Compound; Symmetry; System; Method; Result; experimental value
Si4C; C2; -; DD-r2SCANH; "computed largest spacing between adjacent energy levels near the Fermi level 1.112 eV; computed energy gap between occupied and unoccupied states 1.112 eV"; Si0.8C0.2 (alloy, amorphous): band gap 2.0 eV (film, plasma-deposited from SiH4 and C2H4)
YBiO3; R3c; -; HSE; "computed largest spacing between adjacent energy levels near the Fermi level 4.428 eV; computed energy gap between occupied and unoccupied states 4.428 eV"; YBiO3 (defective fluorite-type cubic, Fm-3m): smallest direct gap 3.6 eV (film, spectroscopic ellipsometry and optical transmission)
SrCu2O2; I41/amd; substitutional scandium impurity at the copper site, site fraction 1/12; WC; "computed largest spacing between adjacent energy levels near the Fermi level 1.036 eV; computed energy gap between occupied and unoccupied states 0.184 eV"; undoped SrCu2O2 (tetragonal, I41/amd): band gap 3.3 eV (direct)
Zn3Ta2O8; C2/c; substitutional phosphorus impurity at the oxygen site (site 4 of 4), site fraction 1/16; HISS; "computed largest spacing between adjacent energy levels near the Fermi level 2.763 eV; computed energy gap between occupied and unoccupied states 2.763 eV; net spin magnetization integrated over the cell 1 Bohr magnetons; maximum site-projected spin moment 0.456 Bohr magnetons"; undoped Zn3Ta2O8 (C2/c): band gap 4.5 eV (powder, UV-Vis diffuse reflectance)
MnAlF5; Cmcm; substitutional copper impurity at the manganese site, site fraction 1/6; HSE; "computed largest spacing between adjacent energy levels near the Fermi level 3.054 eV; computed energy gap between occupied and unoccupied states 2.575 eV; net spin magnetization integrated over the cell 26 Bohr magnetons; maximum site-projected spin moment 4.396 Bohr magnetons"; -
MgPbF6; R-3; substitutional indium impurity at the lead site, site fraction 1/4; AM05; "computed largest spacing between adjacent energy levels near the Fermi level 3.292 eV; computed energy gap between occupied and unoccupied states 0.000 eV"; -
InAt3; C2/m; substitutional magnesium impurity at the indium site, site fraction 1/8; optB88-vdW; "computed largest spacing between adjacent energy levels near the Fermi level 0.748 eV; computed energy gap between occupied and unoccupied states 0.000 eV"; -
Li2MnTeO6; C2; -; MS1; "computed largest spacing between adjacent energy levels near the Fermi level 2.148 eV; computed energy gap between occupied and unoccupied states 2.148 eV"; -